## GeSiCSn in P3m1, no. 156
PBE0 results
theoretical max. energy gap near EF: 0.715 eV
theoretical energy gap between occupied and unoccupied states: 0.715 eV

## HgNa2O2 in I4/mmm, no. 139
GGA-PBE results
atomic volume: 16 Å³/atom
expt.: volume = 15.49 Å³/atom (diffraction)

## L12 PtPd3
SevenNet-0 (machine-learned potential) results
atomic volume: 15 Å³/atom

## Ti2Ru3Al3 in P-4m2
r²SCAN results
density of states within about 0.4 eV of the Fermi energy: 0.551 states/eV per atom

## titanium dioxide in Pnma, no. 62
GGA-PBEsol results
atomic volume: 16 Å³/atom
expt.: TiO2 (P42/mnm): volume = 10.39 Å³/atom (diffraction)

## Al2CTe in R3m
GGA-PBEsol results
K0: 66 GPa

## Hf2Ta3NbC6 in Pm
optB88-vdW results
density of states within about 0.4 eV of the Fermi energy: 0.288 states/eV per atom

## NiPdGeSi in Pmn21, no. 31
PBE+D2 results
remark: doubtful: it includes the strain energy of another functional's geometry
E_form: -0.4 eV/atom

## IrCo3 (0001) in P63/mmc, no. 194, slab thickness = 4.1 Å
GGA-PBE results
density of states within about 0.2 eV of the Fermi energy: 1.044 states/eV per atom
spin polarization ratio near the Fermi energy: -19.30 %
largest atomic spin magnetic moment: 1.799 Bohr magnetons

## Pb3CdSe4 in Pm-3m, no. 221
GGA-PBE results
K0: 48 GPa

## La2B3C in Amm2, no. 38
r²SCAN results
density of states within about 0.4 eV of the Fermi energy: 0.426 states/eV per atom

## Sb5As3 in R3m
SevenNet-l3i5 (machine-learned potential) results
E_form: 0.0 eV/atom

## InZnNiSb (11-20) in P3m1, no. 156, slab thickness = 4.2 Å
DFT-LDA results
remark: doubtful: it includes the strain energy of another functional's geometry
surface energy per unit area: 1.0 J m-2

## GeSiN2O (010) in Cm, no. 8, slab thickness = 4.5 Å
r²SCAN results
remark: doubtful: it includes the strain energy of another functional's geometry
surface energy per unit area: 2.2 J m-2

## Sc2InAlN4 in Pmm2, Ga substituting for Al, 1 in 4
MACE-MPA-0 (machine-learned potential) results
ΔE_sub: 2.0 eV

## Si2CO6 in C2, neutral Si-on-C antisite, 36-atom cell
PBE+D3(BJ) results
theoretical max. energy gap near EF: 6.439 eV
theoretical energy gap between occupied and unoccupied states: 6.439 eV

## Ag2NaSbS4 (100) in I-42m, no. 121, slab thickness = 6.1 Å
HSE06@PBE results
electron affinity: 3.5 eV

## Co3Fe3Mn2 in R-3m, no. 166
r²SCAN results
theoretical VBM–CBM gap: 0.0 eV

## FeB-type hafnium monosilicide
GGA-PBE results
density of states within about 0.2 eV of the Fermi energy: 0.222 states/eV per atom

## AlGaS3 (100) in C2/m, no. 12, slab thickness = 7.6 Å
GGA-PBEsol results
average nearest-neighbor distance: 2.278 Å
slab thickness between the outermost nuclei: 5.466 Å
shortest interatomic distance: 2.241 Å

## SrSnF4 in R-3m, O substituting for F (next to 3 Sn and 1 Sr), 1 in 16
PBEsol+D3(BJ) results
remark: doubtful: it includes the strain energy of another functional's geometry
ΔE_sub: 2.6 eV

## GeSi5 in P-3m1, no. 164, neutral Cu interstitial, germanium-rich, 48 atoms/cell
PET-OMat-S (machine-learned potential) results
ΔEf: 1.6 eV

## Ti4C3N in R-3m, S substituting for N, 1 in 4
GGA-PBE results
remark: doubtful: it includes the strain energy of another functional's geometry
ΔE_sub: 2.4 eV

## Mn2ZnAl in P4/mmm
PET-OMat-S (machine-learned potential) results
atomic volume: 13 Å³/atom

## Al4InScN6 in Cm, no. 8
DFT-LDA results
average distance d_avg from In to the 4 nearest atoms: 2.111 Å
average distance d_avg from Sc to the 4 nearest atoms: 2.064 Å

## B2 FeCo (110), slab thickness = 4.0 Å
GGA-PBE results
E_vac − EF: 4.8 eV

## Ga2InAs3 (100) in I-4m2, no. 119, slab thickness = 8.3 Å
r²SCAN results
surface energy per unit area: 0.6 J m-2

## RuScP in P-62m, no. 189, neutral Ru monovacancy, 27-atom supercell
GGA-PBE results
density of states within about 0.4 eV of the Fermi energy: 0.357 states/eV per atom

## In3La in Pm-3m, no. 221, Ba on the La site, on 1 of 8 sublattice sites
GGA-PBE results
ΔE_sub: 1.0 eV

## Ag5Zn3 in Amm2, no. 38
PET-OMAD-S (machine-learned potential) results
E_form: -0.1 eV/atom

## Ti2PtNiGe2 in R3m, (11-20) surface, 6.1 Å film
BLYP results
E_vac − EF: 3.6 eV

## Ge2SSe3, neutral Se monovacancy (site 1 of 3) in a sheet, 36-atom supercell
r²SCAN results
density of states within about 0.4 eV of the Fermi energy: 0.184 states/eV per atom